First-principles data

Calculations on CrTaO4 in I41md with DFT-r2SCAN (remark: the magnetic order is undecided) yield a net moment of 0.5 μB/atom.

Calculations on the (20-21) surface plane of Au<sub>5</sub>Ba in #191 with r2SCAN+rVV10 yield a work function of 3.6 eV.

Calculations on double perovskite La<sub>2</sub>O<sub>6</sub>RhZn with DFT-r2SCAN yield a density of 7.22 g/cm³, an energy above competing phases of -9 meV/atom and a cohesive energy of 5.67 eV/atom.

With DFT-r2SCAN, we obtain for Y6IrS5 in C2/m a calculated band gap of 0.0 eV.

With DFT-r2SCAN, we obtain for Ru<sub>4</sub>U<sub>2</sub>Y<sub>3</sub> in #12 a density of 9.56 g/cm³, an energy above competing phases of 46 meV/atom, a cohesive energy of 5.83 eV/atom and a states at Fermi level of 0.64 per eV per atom.

With DFT-r2SCAN, we obtain for CaOZr<sub>3</sub> in #63 a bulk modulus of 73 GPa.

With isotropic Eliashberg theory in r2SCAN, we obtain for Y3ZnS2 in Cmcm (spin-orbit: if heavy) a superconducting temperature by isotropic Eliashberg theory in r2SCAN, with any correction for spin-orbit coupling of 1.5 K.

Calculations on antiperovskite AlCSc<sub>3</sub> in #221 with DFT-r2SCAN yield a bulk modulus of 106 GPa.

Calculations on HfTiN in Cmmm with DFT-r2SCAN yield a volume of 14 Å³/atom.

With DFT-r2SCAN, we obtain for BaZn2Ge2 in I4/mmm a density of 6.35 g/cm³, an energy above competing phases of -32 meV/atom, a cohesive energy of 2.99 eV/atom and a states at Fermi level of 0.16 per eV per atom.

With DFT-r2SCAN, we obtain for F<sub>2</sub>O<sub>2</sub>PRb in #62 an energy of formation of -2.7 eV/atom.

Calculations on GeSe<sub>2</sub> in #205 with DFT-r2SCAN yield a density of 5.87 g/cm³, an energy above competing phases of 412 meV/atom, a cohesive energy of 2.88 eV/atom and a states at Fermi level of 0.63 per eV per atom. As measured, GeSe2 (amorphous) has a density of 4.22 g/cm³. As measured, GeSe2 (phase not stated) has a cohesive energy of 3.14 eV per atom (heats of formation).

With vdW-DF3-opt2, we obtain for Pb3Bi2Se6 in R-3m a net moment of 0.0 μB/atom.

Calculations on Ca<sub>3</sub>STe<sub>2</sub> in #15 with r2SCAN+rVV10 yield a bulk modulus of 46 GPa.

With DFT-r2SCAN, we obtain for Ta in Im-3m a mean ε2 of the transitions between bands from 800 to 2500 nm of 5.1, a mean absorption of a small sphere in water from 700 to 1350 nm of 3.6 μm² per μm³ and a mean absorption of a small sphere in water from 400 to 700 nm of 19.5 μm² per μm³.

With DFT-r2SCAN, we obtain for BBi<sub>3</sub>O<sub>9</sub>Te in #173 a density of 7.67 g/cm³, an energy above competing phases of -25 meV/atom and a cohesive energy of 4.47 eV/atom.

Calculations on kesterite Ag<sub>2</sub>GeS<sub>4</sub>Zn with DFT-r2SCAN yield a density of 4.66 g/cm³, an energy above competing phases of -19 meV/atom and a cohesive energy of 3.33 eV/atom. As measured, Ag2GeS4Zn (tetragonal) has a density of 4.6799 g/cm³ (calculated from X-ray lattice parameters).

Calculations on InS in P63/mmc with rev-vdW-DF2 yield a density of 4.61 g/cm³ and an energy above competing phases of 15 meV/atom. Experimentally, InS (orthorhombic, Pnnm) has a density of 5.2 g/cm³ (298 K).

With r2SCAN+rVV10, we obtain for MoTe2 in P21/m a spin polarisation of the current, negative for the minority spin of 0.00 %, a root-mean-square Fermi velocity of 2.19 10⁵ m/s, a lowest plasma frequency of any direction of 0.79 eV, a resistivity times mean free path of 113.0 10⁻¹⁶ Ω m², a resistivity times mean free path, along the best axis of 97.3 10⁻¹⁶ Ω m² and a resistivity times mean free path, along the worst axis of 158.0 10⁻¹⁶ Ω m².

With DFT-r2SCAN, we obtain for LuIr2 in Fd-3m a volume of 17 Å³/atom. When it is measured, the volume is 17.18 Å³/atom (diffraction).

Calculations on HgCd2Te3 in Imm2 with AMSET (on HSE06's bands) yield a mobility of electrons in the photodiode of 839.9 cm²/(V s) and a mobility of holes in the photodiode of 55.8 cm²/(V s).

Calculations on N<sub>5</sub>Ta<sub>4</sub> in #87 with DFT-r2SCAN yield a volume of 11 Å³/atom.

With DFT-r2SCAN, we obtain for the (1 0 0) surface plane of AlTa in #65 a work function of 4.2 eV.

With Boltzmann equation in r2SCAN+U, we obtain for O<sub>5</sub>SrV<sub>2</sub> in #59 a share of the lattice thermal conductivity that is tunnelling between modes at 300 K by the Boltzmann equation in r2SCAN+U of 3.51 % and a mean width of the phonons, as a share of their frequency, at 300 K by the Boltzmann equation in r2SCAN+U of 1.52 %.

With Meep, on r2SCAN, we obtain for AgCu<sub>6</sub> in #71 a wire-grid extinction ratio at 365 nm of 16.8 dB and a wire-grid transmittance at 365 nm of 61 %.

Calculations on Li4Ca3Si2N6 in C2/m with DFT-r2SCAN yield a lattice thermal conductivity along a at 300 K by the Boltzmann equation in r2SCAN of 4.54 W/(m K), a lattice thermal conductivity along b at 300 K by the Boltzmann equation in r2SCAN of 3.81 W/(m K), a lattice thermal conductivity along c at 300 K by the Boltzmann equation in r2SCAN of 4.62 W/(m K), a free path beyond which half of the heat is carried at 300 K by the Boltzmann equation in r2SCAN of 12.2 nm, a mean lattice thermal conductivity with one isotope of each element at 300 K by the Boltzmann equation in r2SCAN of 4.39 W/(m K) and a share of the heat-carrying phonons' scattering that is by four-phonon collisions at 300 K by the Boltzmann equation in r2SCAN of 11.0 %.

With DFT-r2SCAN, we obtain for NiO<sub>18</sub>V<sub>11</sub> in #1 a volume of 10 Å³/atom.

With DFT-r2SCAN, we obtain for Zr3Al3C in Fd-3m a resistivity at 300 K of a square wire 8 nm wide in r2SCAN, with any correction for spin-orbit coupling of 190.1 μΩ cm, a Drude lifetime of the electrons at 300 K in r2SCAN, with any correction for spin-orbit coupling of 6.5 fs, a phonon-limited resistivity at 77 K by Ziman's formula of 20.33 μΩ cm, a plasma energy in r2SCAN, with any correction for spin-orbit coupling of 2.16 eV, a rise of the phonon-limited resistivity with temperature at 300 K in r2SCAN, with any correction for spin-orbit coupling of 0.387 % per K and a ratio of the highest to the lowest resistivity by direction in r2SCAN, with any correction for spin-orbit coupling of 1.00.

With Boltzmann equation in r2SCAN+U, with O's mass set to 48, we obtain for O<sub>12</sub>TeW<sub>3</sub> in #1 (temperature: 300, mass of: O, mass: 48.0) a mean lattice thermal conductivity at 300 K by the Boltzmann equation in r2SCAN+U, with one element's mass changed of 6.17 W/(m K), a lattice thermal conductivity in its best direction at 300 K by the Boltzmann equation in r2SCAN+U, with one element's mass changed of 6.98 W/(m K), a lattice thermal conductivity in its worst direction at 300 K by the Boltzmann equation in r2SCAN+U, with one element's mass changed of 5.49 W/(m K), a ratio of the best direction's lattice thermal conductivity to the worst's at 300 K by the Boltzmann equation in r2SCAN+U, with one element's mass changed of 1.27, a mean lattice thermal conductivity with one isotope of each element at 300 K by the Boltzmann equation in r2SCAN+U, with one element's mass changed of 6.19 W/(m K) and a mean width of the phonons, as a share of their frequency, at 300 K by the Boltzmann equation in r2SCAN+U, with one element's mass changed of 1.54 %.

With DFT-HSE06, we obtain for C<sub>2</sub>Cs<sub>2</sub>O<sub>6</sub>Sr in #166 a calculated band gap of 6.3 eV.

Calculations on ordered Mg<sub>0.4</sub>Cd<sub>0.6</sub>Se in #119 with r2SCAN+rVV10 yield a lattice thermal conductivity in its best direction at 300 K by the Boltzmann equation in r2SCAN of 5.22 W/(m K).

Calculations on Al<sub>2</sub>CS in #122 with perturbation theory (r2SCAN) yield an electronic permittivity, as AMSET was given it of 6.0.